DFT results

DFT-HSE06 predicts that CsRbPtH4 [I-4m2] (+1% [100] uniaxial strain) has a calculated smallest direct gap of 3.685 eV, an energy relative to the unstrained cell of 0.083 meV/atom and a uniaxial stress, positive in tension of 0.112 GPa.
DFT-r2SCAN predicts that Hf3Al [Pm-3n] has a volume of 20.5 Å³/atom.
DFT-PBEsol predicts that TaMo2 [Fd-3m] (on the lattice of TaV2) has a Poisson's ratio (Hill average) of 0.421, a longitudinal speed of sound in a polycrystal of 5.950 km/s, a transverse speed of sound in a polycrystal of 2.197 km/s and an elastic Debye temperature of 303.7 K.
PET-OMAD-S+D3(BJ) (machine-learned potential) predicts that face-centered cubic Ar has a shear modulus (Hill average) of 1.84 GPa, a Young's modulus (Hill average) of 4.08 GPa, an elastic constant C11 of 3.28 GPa, an elastic constant C12 of 0.95 GPa, an elastic constant C44 of 2.50 GPa and a Poisson's ratio (Hill average) of 0.107. Measurements on it find a shear modulus of 1 GPa (solid, 76.8 K, Hill average of single-crystal elastic constants), a Young's modulus of 2.6 GPa (solid, 76.8 K, Hill average of single-crystal elastic constants), a C11 of 4.39 GPa (solid, single crystal, 0 K, ultrasonic pulse echo), a C12 of 2.39 GPa (fcc, 10 K), a C44 of 2 GPa (fcc, adiabatic, low temperature) and a Poisson's ratio of 0.27 (solid, 60 K, sonic).
HISS predicts that Rh4AgCu [Amm2] (fixed Co4AgCu cell) has a calculated band gap of 0.00 eV.
PET-MAD-S 1.6 (machine-learned potential) gives Lu2SbTe [Fd-3m] (remark: without LO-TO splitting) a highest zone-center phonon of 163 cm-1.
TASK gives In4Al3N2Sb5 [R3m] a density of states within about 0.4 eV of the Fermi level of 0.086 states/eV per atom.
PBEsol+DMFT gives PbMn2F6 [P-31m] a largest lasting moment of a d shell in the paramagnet of 4.917 μB and a largest instantaneous moment of a d shell of 4.925 μB.
rMS-RPBEl gives NbCrN [P4/nmm] (+0.5% uniaxial strain along [110]) a volume of 11.1 Å³/atom. As measured, unstrained NbCrN (P4/nmm) has a volume of 11.36 Å³/atom (diffraction).
N12 gives KTlCl2 [R-3m] an elastic constant C33 of 25.40 GPa, an elastic constant C44 of 11.15 GPa, a Poisson's ratio (Hill average) of 0.310, a longitudinal speed of sound in a polycrystal of 2.676 km/s, a transverse speed of sound in a polycrystal of 1.404 km/s and an elastic Debye temperature of 146.7 K.
DFT-r2SCAN gives Ti3InN2 [P63/mmc] (at 16 GPa) a volume of 11.8 Å³/atom.
DFT-HSE06 predicts that Ba2NiPtO6 [P3m1] has a calculated smallest direct gap of 2.448 eV.
DFT-PBEsol predicts that TiGeO4 [I-4] has an elastic constant C33 of 40.70 GPa, an elastic constant C44 of 3.79 GPa, a Poisson's ratio (Hill average) of 0.144, a longitudinal speed of sound in a polycrystal of 3.059 km/s, a transverse speed of sound in a polycrystal of 1.972 km/s and an elastic Debye temperature of 233.4 K.
DFT-PBEsol gives Na3AuTe2 [I4_132] (+2.4% [111] uniaxial strain) an electron effective mass of 0.25 m_e.
DFT-PBEsol predicts that Sr2TaNO3 [Immm] (at 4 GPa) has a hole mass (harmonic mean over directions) of 0.328 m_e.
rSCAN gives Zr6GeSb2 [P-62m] (P-62m order with 42% unlike pairs) (remark: doubtful: it includes the strain energy of another functional's geometry) an energy relative to the P-62m order with 50% unlike pairs of 79.72 meV/atom.
DFT-PBEsol predicts that Fr2PtF5 [P4/mmm] has a density of states within about 0.2 eV of the Fermi level of 0.062 states/eV per atom.
HSE03 predicts that FeCu3 [I4/mmm] (fixed FeIr3 cell) has a density of states within about 0.2 eV of the Fermi level of 0.243 states/eV per atom, a spin polarisation near the Fermi level of 5.14 % and a largest spin moment on one atom of 3.557 μB.
DFT-HSE06 gives HfMn2Ni9 [P4/mmm] (-1.5% [100] uniaxial strain) a calculated band gap of 0.00 eV.
SOGGA11 predicts that Zr2N2Te [Immm] (+1% biaxial strain in the (001) plane) has a calculated band gap of 0.28 eV.
DFT-PBEsol gives NaAgTa2N4 [P1] (remark: doubtful: it relaxed to a cell whose proportions differ from the given one's by over 8%) a hole mass (harmonic mean over directions) of 1.245 m_e and an energy relative to the I-4 order of 1.008 meV/atom.
DFT-HSE06 predicts that Ag2CuF4 [Cmce] ((001) biaxial strain, ε = +1%) has a calculated band gap of 2.64 eV.
r²SCAN+D3(BJ)-ATM gives C6H5NO3 [P2_1/m] (at 1 GPa) a hole mass (harmonic mean over directions) of 2.241 m_e.
DFT-r2SCAN gives LiNaAl2Se4 [Fmm2] a volume of 24.7 Å³/atom.